We ran DFT (r2SCAN) on CuLi2P in P63/mmc, no. 194 and found that its volume per atom is 13.4 Å3/atom. Experiment gives it a volume of 13.67 Å³/atom (150 K, diffraction). We ran hybrid DFT (HSE06) on magnesium polonide in P63mc, no. 186 and found that its volume per atom is 36.9 Å3/atom. When neodymium dititanate in P21/c, no. 14 is calculated with DFT (r2SCAN), the volume per atom is 12.4 Å3/atom. Measurements on Nd2Ti2O7 (P21) find a volume of 12.26 Å³/atom (293 K, diffraction). When BiCu in Pmma, no. 51 is calculated with vdW-DF-cx, the volume per atom is 21.2 Å3/atom. We ran r2SCAN+rVV10 on Pb4Pt in P4/nbm, no. 125 and found that its volume per atom is 26.9 Å3/atom. When it is measured, the volume is 26.55 Å³/atom (diffraction). We ran DFT (r2SCAN) on Rb3BN2 in R-3c, no. 167 and found that its volume per atom is 22.0 Å3/atom. When CoMnLuB2 in I-4m2, no. 119 is calculated with DFT (r2SCAN), the volume per atom is 11.1 Å3/atom. When SbTe2 in P-3m1 is calculated with r2SCAN+rVV10, the volume per atom is 31.7 Å3/atom.